Q: What does MS0 give for W$_{4}$B$_{3}$ (space group C2/m) (remark: doubtful: it includes the strain energy of another functional's geometry)?
A: The formation enthalpy is -0.11 eV atom⁻¹.

Q: What does DFT (LDA) give for Zr$_{6}$N$_{6}$TeS$_{2}$ (space group P$\bar{3}$1m) (remark: doubtful: it includes the strain energy of another functional's geometry)?
A: The formation enthalpy is -1.88 eV atom⁻¹.

Q: What does AM05 give for a cobalt dopant on a silicon site (site 2 of 2) in YSi$_{3}$ (space group I4/mmm) (1 of 24 replaced)?
A: The DOS within ~0.4 eV of E$_{F}$ is 0.370 states/eV per atom.

Task: estimate the DFT-r2SCAN result for a bromine dopant on a chlorine site (1-fold site) in diaboleite (H$_{4}$Pb$_{2}$CuO$_{4}$Cl$_{2}$) (1 of 4 replaced).
Answer: net spin magnetisation per cell 1.999 μ_B and max. atomic spin moment m$_{s}$ 0.670 μ_B

Task: estimate the DFT-HSE06 result for a neutral Bi vacancy (6-fold site) in Rh3Bi2S2 (space group R-3m) (28-atom cell).
Answer: DOS within ~0.4 eV of E$_{F}$ 0.489 states/eV per atom

Q: What does WC give for the (110) surface of Ta5W4Cu (space group P4/mmm) (9.1 Å film)?
A: The work function φ is 4.53 eV.

Task: estimate the DFT-r2SCAN result for AlAg$_{5}$ (space group P$\bar{3}$m1).
Answer: formation enthalpy -0.01 eV atom⁻¹

Q: What does DFT-HSE06 give for a neutral calcium vacancy in YMg$_{5}$Ca$_{2}$ (space group I4/mmm) (32-atom supercell)?
A: The DOS within ~0.4 eV of E$_{F}$ is 0.598 states/eV per atom.

Q: What does HSE06+D3(BJ) give for Pt$_{2}$ZrS$_{2}$Se$_{4}$ (space group P3m1)?
A: The DOS within ~0.4 eV of E$_{F}$ is 0.087 states/eV per atom.

Task: estimate the DFT-HSE06 result for TaCa$_{2}$Na$_{3}$O$_{6}$ (space group Fddd).
Answer: volume per atom 12.8 A^3/atom
Measurements on TaCa2Na3O6 (Fddd) find a volume of 12.81 Å³/atom (298 K, diffraction).

Q: What does DFT-PBEsol give for PtK$_{2}$Sb$_{2}$ (space group Cmcm)?
A: The electron effective mass is 0.15 m₀.

Task: estimate the DFT-PBEsol result for NbTiSb (space group P4/nmm).
Answer: volume per atom 18.2 A^3/atom